Computed values

DFT-LDA run on indium sulphide (Cm), freestanding sheet, 3 layers thick (remark: doubtful) finished: VBM depth below vacuum = 6.36 eV
HSE06 hybrid DFT run on W₂GeSi₃ (P2₁/m), (100)-oriented surface, thickness t = 9.1 Å finished: mean density of states in a window of roughly ±0.2 eV centred on E_F = 0.316 states/eV per atom
GGA-PBEsol run on BeZn₃S₄ (P4̄3m) finished: formation enthalpy = -0.87 eV per atom
r2SCAN+SOC run on CuInSn (P4₂/mmc), (101)-oriented surface, thickness t = 14.6 Å (remark: doubtful: it includes the strain energy of another functional's geometry) finished: surface formation energy = 0.63 J m-2
PET-OMAD-S+D3(BJ) (machine-learned potential) run on MgCdSSe (Pmc2₁), (010)-oriented surface, thickness t = 21.5 Å finished: surface formation energy = 0.57 J m-2
r2SCAN meta-GGA run on Sr₃ScTa₂O₉ (P3̄m1), Ba dopant on a Sr site (Ba_Sr) (site 2 of 2), sublattice concentration 1/6 finished: substitution energy E_sub = -0.06 eV
GGA-PBEsol run on Ta₄VGe₃ (I4/mcm) finished: elastic tensor component C33 = 370.2 GPa, elastic tensor component C44 = 91.12 GPa, Poisson's ratio from the Hill-averaged bulk and shear moduli = 0.276, aggregate compressional wave velocity V_P = 5.215 km s⁻¹, isotropic aggregate V_S = 2.902 km s⁻¹, Θ_D (elastic) = 385.2 K
PET-OMat-S+D3(BJ) (machine-learned potential) run on SrAuP (P2₁3), K dopant on a Sr site (K_Sr), sublattice concentration 1/8 finished: substitution energy E_sub = 1.36 eV
GGA-PBEsol run on Cd₄HgSe₂Te₃ (R3m), (010)-oriented surface, thickness t = 6.7 Å finished: VBM depth below vacuum = 5.29 eV
HSE12s run on CdZnSSe (P4̄m2), Hg dopant on a Zn site (Hg_Zn) (next to 4 S), sublattice concentration 1/8 finished: calculated largest gap near E_F = 2.021 eV, calculated energy gap between occupied and unoccupied states = 2.021 eV; vs lab value: Cd0.5Zn0.5S0.5Se0.5 (wurtzite, P63mc): band gap 2.43 eV (film, 300 K, optical transmission)
r2SCAN meta-GGA run on Sc₃Ga₂Al₃N₈ (P3m1), In dopant on a Ga site (In_Ga) (site 2 of 2), sublattice concentration 1/6 finished: lattice parameter along the a axis = 3.286 Å, c = 20.99 Å, avg. dopant–NN distance (4 neighbors) = 2.146 Å, relative change in volume per atom = 1.319 %
vdW-DF-cx run on PtAuAg₂ (Pmm2), (110)-oriented surface, thickness t = 9.2 Å (remark: doubtful) finished: mean density of states in a window of roughly ±0.2 eV centred on E_F = 0.376 states/eV per atom
PET-OMat-S (machine-learned potential) run on LaMnIn₅ (P4/mmm), Cd dopant on an In site (Cd_In) (12-fold site), sublattice concentration 1/20 finished: substitution energy E_sub = 0.21 eV
HSE06 hybrid DFT run on Mg₂Ag₂In, (100) surface slab, thickness t ≈ 8 Å (ordered-cell indices), Au substitution at the outermost Ag sites finished: calculated energy gap = 0.00 eV
B1WC run on TlSn₂Br₅ (Fmmm), Cd dopant on a Tl site (Cd_Tl), sublattice concentration 1/4 (remark: doubtful) finished: calculated largest gap near E_F = 1.319 eV
DFT-LDA run on ilmenite nickel titanium oxide (R3̄) (remark: not the ground state) finished: maximum site-projected spin moment = 1.485 Bohr magnetons; vs lab value: ordered moment 2.25 μB (for Ni)
r2SCAN meta-GGA run on Hf₃Fe₂Ni (P4/mmm), Pd dopant on a Ni site (Pd_Ni), sublattice concentration 1/4 finished: lattice parameter along the a axis = 3.118 Å, c = 9.638 Å, avg. dopant–NN distance (8 neighbors) = 2.792 Å, relative change in volume per atom = 1.333 %
N12 run on Ca4Zn3In (I4/mmm) (remark: doubtful: it includes the strain energy of another functional's geometry) finished: formation enthalpy = -0.19 eV per atom
r2SCAN+rVV10 run on calcium metagermanate perovskite (Pnma), vanadium dopant on a Ge site, sublattice concentration 1/8 finished: net spin magnetisation per cell = 1 Bohr magnetons, maximum site-projected spin moment = 0.832 Bohr magnetons
r2SCAN meta-GGA run on CaPdCuGa2 (I-4m2) finished: atomic volume = 18.4 Å3/atom
r2SCAN meta-GGA run on Sc₄NiPt₃Cu₄Sn₄ (P4̄3m) finished: calculated energy gap = 0.00 eV
HSE06 hybrid DFT run on Ta₂NbSiC₄ (P3m1), (112̄0)-oriented surface, thickness t = 8.2 Å (remark: doubtful: it includes the strain energy of another functional's geometry) finished: surface formation energy = 1.97 J m-2
HSE06 hybrid DFT run on wadsleyite (magnesium orthosilicate), Cd dopant on a Si site (Cd_Si), sublattice concentration 1/8 finished: substitution energy E_sub = 10.06 eV
WC run on TaRu₂ (I4₁/amd), (001)-oriented surface, thickness t = 18.0 Å finished: mean density of states in a window of roughly ±0.2 eV centred on E_F = 0.948 states/eV per atom
r2SCAN meta-GGA run on orthorhombic beryllium silicon nitride, Re dopant on a Si site (Re_Si), sublattice concentration 1/8 finished: net spin magnetisation per cell = 1 Bohr magnetons
HSE06 hybrid DFT run on Sc₄Ir₇Ge₆ (Im3̄m), Ti dopant on a Sc site (Ti_Sc), sublattice concentration 1/8 finished: mean density of states in a window of roughly ±0.4 eV centred on E_F = 0.331 states/eV per atom
r2SCAN+rVV10+SOC run on InSn2 (I4/mmm), (001) surface, 14.7 Å film finished: WF = 4.16 eV
PET-OMat-S (machine-learned potential) run on MoPd₂Au₂ (P3̄m1) finished: softest optical mode frequency at q = 0 (negative if unstable) = 27.40 1/cm
DFT-LDA run on MgPb₂SSe₂ (P3m1) (remark: doubtful: the gap is so narrow that the bands may be inverted) finished: harmonic mean of the directional hole effective masses = 0.203 m_0
r2SCAN+rVV10 run on AgPS (Pnma), (100)-oriented surface, thickness t = 11.8 Å finished: calculated minimum direct band gap = 0.521 eV
HSE06 hybrid DFT run on TaTi₂Fe (Ama2) finished: atomic volume = 15.2 Å3/atom
SG4 run on Hf₂TiGe₂ (P4/mbm), (101)-oriented surface, thickness t = 9.8 Å finished: WF = 3.74 eV